HSE06+D3 predicts that C2H3AgClN (space group P21/m, no. 11) (4.5 GPa) has an atomic volume of 11.5 Å³ per atom.

r2SCAN gives GePd2SiV2 (space group Pmc21, no. 26) a net magnetic moment μ of 0.47 μ_B/atom.

rev-vdW-DF2 predicts that Al3Ga5Se7Te (space group P3m1, no. 156) (6 GPa) (remark: doubtful: the gap is so narrow that the bands may be crossed or inverted) has a calculated minimum direct band gap of 0.722 eV.

rSCAN predicts that Pb4Sn4SeTe7 (space group R3m) (remark: doubtful) has an orientationally averaged effective hole mass (harmonic average) of 0.090 m0.

r2SCAN gives SrAg2Te2 (space group C2/c) an orientationally averaged effective hole mass (harmonic average) of 0.463 m0.

PBEsol predicts that Ag5S4Sb (space group C2/m, no. 12) (-1% [100] uniaxial strain) has a calculated E_g of 0.00 eV. As measured, unstrained Ag5S4Sb (stephanite, Cmc21) has a band gap of 1.62 eV (powder, diffuse reflectance spectroscopy).

SCAN gives the barium iron oxide Ba2Fe2O5 (space group P4/mmm, no. 123) (remark: not the ground state; doubtful: it includes the strain energy of another functional's geometry) an enthalpy of formation of -2.30 eV atom⁻¹.

PBEsol predicts that PbMgSn2Se4 (space group Cmmm) has a modulus of rigidity (Hill average) of 28.15 GPa, a polycrystalline Young's modulus (Hill) of 72.52 GPa, a ν_VRH of 0.288, a longitudinal sound velocity v_l (polycrystalline) of 3.840 km s⁻¹, a S-wave velocity of the polycrystalline material of 2.095 km s⁻¹ and a Debye characteristic temperature from elastic data of 236.7 K.